First-principles data

DFT (r2SCAN) run on Li2SiS3 (Cmc21) finished: computed smallest valence-to-conduction band separation at the same k-point = 3.68 eV
hybrid DFT (HSE06) run on Na3VS4 (I-43m) finished: computed smallest valence-to-conduction band separation at the same k-point = 1.95 eV [expt.: Na3VS4 (P-421c): optical gap 2.1 eV (roughly, at an unstated temperature, by diffuse reflectance, on a powder)]
hybrid DFT (HSE06) run on PON (Ima2, #46) finished: computed smallest valence-to-conduction band separation at the same k-point = 6.18 eV, D_calc = 2.51 g cm⁻³, signed distance to the hull of all other phases (positive above) = 31 meV per atom
DFT (r2SCAN) run on Li₈Ca₃MgF₁₆ (I4/mmm, #139) finished: computed smallest valence-to-conduction band separation at the same k-point = 7.69 eV